DFT-PBE predicts that LiGaAsCl (space group No. 24) (remark: doubtful) has a static dielectric constant of 21.4.
DFT-PBE gives ordered In$_{0.5}$Ga$_{0.5}$N (space group No. 166) (in the unit cell of InAlN$_2$) (remark: doubtful) a static dielectric constant of 37.5.
DFT-PBEsol predicts that 4H-ZnS (space group P63mc) (+1.6% biaxial strain in the (0001) plane) has a static dielectric constant of 9.2. In the lab, unstrained ZnS (phase not stated) shows a static permittivity of 8.32.
DFT-r2SCAN gives orthorhombic BaCl$_2$ a static dielectric constant of 9.7. As measured, it has a static permittivity of 9.81 (298 K).
DFT-r2SCAN gives Li$_2$PNO$_2$ (space group No. 36) a static dielectric constant of 6.3.
DFT-PBEsol gives BaFCl (space group No. 129) (biaxial ε$_∥$ = -1.5%, (100) plane) a static dielectric constant of 8.6.
PBEsol+U predicts that ordered ZnSe$_{0.5}$Te$_{0.5}$ (space group No. 156) (remark: doubtful) has a static dielectric constant of 10.2.
DFT-PBE gives ordered Sc$_{0.75}$In$_{0.25}$N (space group No. 12) (biaxial ε$_∥$ = +2.25%, (001) plane) a static dielectric constant of 64.0.
DFT-PBEsol predicts that InAlO$_3$ (space group No. 161) has a static dielectric constant of 13.4.
DFT-PBEsol predicts that YInO$_3$ (space group No. 155) (in the unit cell of YScO$_3$) has a static dielectric constant of 13.1. In the lab, unstrained YInO3 (P63cm) shows a static permittivity of 10 (295 K, impedance spectroscopy).
DFT-PBEsol gives alpha-CsCl (space group No. 221) (at 0.5 GPa) a static dielectric constant of 7.8. Measurements on CsCl (Pm-3m) at ambient pressure find a static permittivity of 7.2 (table mostly at 300 K).
DFT-PBEsol gives α-LiH$_2$N a static dielectric constant of 6.5.
r2SCAN+D3(BJ) predicts that Sb$_2$S$_3$ (space group No. 12) (biaxial ε$_∥$ = -3%, (001) plane) (remark: doubtful) has a static dielectric constant of 28.5. Experiment gives unstrained Sb2S3 (Pnma) a static permittivity of 180 (along c).
DFT-PBEsol predicts that 4H-SiC (biaxial ε$_∥$ = -0.5%, (0001) plane) has a static dielectric constant of 10.6. Measurements on unstrained SiC (4H, P63mc) find a static permittivity of 9.7 (300 K).
DFT-r2SCAN predicts that rhombohedral KNbO$_3$ (at 6 GPa) has a static dielectric constant of 58.0. Experimentally, KNbO3 (perovskite, Amm2) at ambient pressure has a static permittivity of 700 (298 K).
DFT-PBEsol gives hexagonal LiIO$_3$ (uniaxial [0001] strain of +2%) a static dielectric constant of 8.7. Experiment gives unstrained LiIO3 (P63) a static permittivity of 6.6 (for longitudinal-wave transducer element).
DFT-PBEsol gives NaSbF$_6$ (space group No. 225) (uniaxial [110] strain of +1.6%) a static dielectric constant of 3.5.
DFT (LDA) gives TiSi7C8 (space group P3m1) a static dielectric constant of 12.7.
DFT-r2SCAN gives AlI$_3$O$_9$ (space group No. 173) a static dielectric constant of 7.7.
DFT-PBEsol gives NaNO2 (space group Imm2) (+0.8% uniaxial strain along [001]) a static dielectric constant of 5.0. As measured, unstrained NaNO2 (Imm2) has a static permittivity of 8 (single crystal, 300 K, largest value).
DFT-r2SCAN gives ordered YSc$_{0.5}$In$_{0.5}$N$_2$ (space group No. 8) (+2% biaxial (001) strain at constant perpendicular cell length) a static dielectric constant of 90.8.
DFT-PBEsol gives wurtzite AlN (space group P63mc) (+0.75% uniaxial strain along [11-20]) a static dielectric constant of 8.7. In experiments on unstrained AlN (P63mc), the static permittivity is 8.7 (ceramic, at 1 MHz).
DFT-PBE gives TlCl (space group No. 225) a static dielectric constant of 23.7. In experiments on TlCl (Pm-3m), the static permittivity is 31.9 (table mostly at 300 K).
DFT-PBE predicts that rosiaite-type SrSb$_2$O$_6$ (biaxial ε$_∥$ = -1.5%, (0001) plane) has a static dielectric constant of 9.2.
DFT-PBEsol predicts that ScInO$_3$ (space group No. 148) (biaxial ε$_∥$ = +0.5%, (0001) plane) has a static dielectric constant of 13.8.
DFT-PBEsol gives Mg$_4$Ta$_2$S$_9$ (space group No. 165) (remark: doubtful) a static dielectric constant of 28.1.
DFT-PBEsol predicts that MgS (space group No. 186) (biaxial ε$_∥$ = -2%, (0001) plane) has a static dielectric constant of 6.6. As measured, unstrained MgS (rock salt, Fm-3m) has a static permittivity of 11.
DFT-PBEsol gives Ca$_2$ZnN$_2$ (space group No. 139) (remark: doubtful) a static dielectric constant of 15.5.
DFT (LDA) predicts that cubic perovskite CsMgF$_3$ has a static dielectric constant of 6.7.
DFT-PBE predicts that α-BiB$_3$O$_6$ (space group No. 5) (remark: doubtful: it relaxed to a cell whose proportions differ from the given one's by over 8%) has a static dielectric constant of 8.3. In experiments on BiB3O6 (C2), the static permittivity is 13.8 (α, single crystal, 298 K, eps33 component, constant stress, impedance method).
PBEsol+D3(BJ)-ATM gives alpha-quartz SiO2 (space group P3221) (+2% biaxial strain in the (0001) plane) a static dielectric constant of 4.7. Experimentally, unstrained SiO2 (α-quartz, P3121) has a static permittivity of 4.6 (single crystal).
DFT-PBEsol gives ordered Hf$_{0.5}$Ti$_{0.5}$O$_2$ (space group No. 18) ([100], [010] shear strain component = +4.5%) a static dielectric constant of 66.9. As measured, unstrained Hf0.5Ti0.5O2 (alloy, Pbcn) has a static permittivity of 33 (293 K, dielectric measurement at 1 kHz).